Simulation summary

monoclinic ThCaRb2Se4 (P2/m, no. 10), neutral Rb vacancy (site 1 of 2), 32-atom cell, μi = μi(pure element) by DFT (PBEsol) -> defect formation energy 3.19 eV
tetragonal Co4WTi5 (P4/mmm, no. 123) by DFT (PBEsol) -> density of states within about 0.2 eV of the Fermi level 1.034 states/eV per atom
cubic Ir7Ti4Si6 (Im-3m, no. 229), Ta-for-Ti substitution, 1-in-8 replacement by DFT (PBEsol) -> substitution energy 1.29 eV
orthorhombic PBr5 (phosphorus pentabromide) (Pbcm, no. 57), neutral P vacancy, 48-atom simulation cell by optB86b-vdW -> net spin moment of the cell 1 μB, largest spin moment on one atom 0.207 μB
Sr2CaO3 (Fddd) by MACE-MPA-0 (machine-learned potential) -> shear modulus (Hill average) 59.64 GPa, Young's modulus (Hill average) 146.2 GPa, Poisson's ratio (Hill average) 0.225
monoclinic Cu2Ni4Co (C2/m, no. 12) by DFT (r2SCAN) -> volume 10.8 Å³/atom
hexagonal CrGe (chromium monogermanide) (P6/mmm, no. 191), (10-10) face, d_slab = 18.6 Å by hybrid DFT (HSE06) -> work function 4.34 eV
orthorhombic SnCu5(100) surface (Cmmm, no. 65), d_slab = 3.8 Å by PET-OMat-S (machine-learned potential) -> surface energy 1.20 J/m2
rhombohedral Cu2NiSr (R3m, no. 160) by DFT (r2SCAN) -> calculated band gap 0.00 eV
Au5Sn (C2/m) by TPSS -> density of states within about 0.4 eV of the Fermi level 0.289 states/eV per atom
rhombohedral SmKS2(11-20) surface (R-3m, no. 166), d_slab = 4.1 Å by v2-sregTM -> largest spin moment on one atom 5.045 μB
cubic UB12 (uranium dodecaboride) (Fm-3m, no. 225) by DFT (r2SCAN) -> volume 7.9 Å³/atom; vs lab value: volume 8.01 Å³/atom (diffraction)